{"compound": "Mo3RhAl4", "space_group": "Cmmm", "method": "LDA", "volume [Å³ per atom]": 14.3}
{"compound": "GeBiTe3", "space_group": "R-3", "system": "+4.5% uniaxial strain along [1-100]", "method": "rVV10", "volume [Å³ per atom]": 35.1}
{"compound": "Cs2PtI2Br2", "space_group": "Pmm2", "method": "SevenNet-0 (machine-learned potential)", "volume [Å³ per atom]": 48.5}
{"compound": "Cd2HgZnS4", "space_group": "R3m", "method": "r2SCAN", "volume [Å³ per atom]": 24.0}
{"compound": "K2Lu4TaNbO12", "space_group": "Cm", "method": "BEEF-vdW", "volume [Å³ per atom]": 14.1}
{"compound": "SrZn2GaGe", "space_group": "I4mm", "method": "LDA", "volume [Å³ per atom]": 18.7}
{"compound": "CuAt", "space_group": "F-43m", "method": "LDA", "volume [Å³ per atom]": 29.2}
{"compound": "Mg2SCl2", "space_group": "R-3m", "method": "r2SCAN+D4", "volume [Å³ per atom]": 20.2}
{"compound": "CuAu-ordered GaAlAs2", "space_group": "P-4m2", "method": "GFN1-xTB (tight binding)", "volume [Å³ per atom]": 22.8}
{"compound": "chalcopyrite AgInSe2", "expt.": "volume = 27.27 Å³/atom (diffraction)", "method": "r2SCAN", "volume [Å³ per atom]": 28.1}
{"compound": "InGaAl4Sb6", "space_group": "P3m1", "method": "PBEsol", "volume [Å³ per atom]": 29.9}
{"compound": "CdHgSe2", "space_group": "P4/mmm", "method": "PBEsol", "volume [Å³ per atom]": 22.5}